Calculated properties

r²SCAN predicts that F$_{5}$Fr$_{2}$Zn (P4/mmm) (+2% uniaxial strain along [110], other dimensions held) has a nearest-neighbor distance averaged over all atoms of 2.238 Å, a minimum first-shell distance around Fr of 3.167 Å and a first-shell Fr bond distance (max.) of 3.325 Å.

r²SCAN predicts that CuLaO$_{2}$ (Pmma) has a volume of 16.2 A^3/atom. When CuLaO2 (R-3m) is measured, the volume is 18.10 Å³/atom (diffraction).

PBEsol predicts that AsC$_{2}$SbSc$_{4}$ (P$\bar{6}$m2) has a ΔH$_{f}$ of -0.86 eV per atom.

PET-OMat-S (machine-learned potential) gives Au$_{2}$In$_{2}$Y (I4/mmm) (remark: doubtful: the cell is unstable against strain in DFT) a bulk elastic modulus of 84 GPa.

SCAN+rVV10 gives ordered Ga$_{0.2}$Al$_{0.8}$P$_{0.4}$As$_{0.6}$ (I$\bar{4}$m2) a ΔH$_{f}$ of -0.58 eV per atom.

HSE06+D3(BJ) gives InS$_{3}$Sb (C2/m) a volume of 23.1 A^3/atom.

HSE06 gives O$_{4}$ScW (Cmmm) (on the lattice of DyWO4) (remark: doubtful: the cells may be in different spin or electronic states, so their differences needn't come from the stated change) a calculated E$_{g}$ of 0.00 eV.

HLE17 gives Na2CdZnF6 (Fm-3m) a CBM effective mass of 0.56 m0.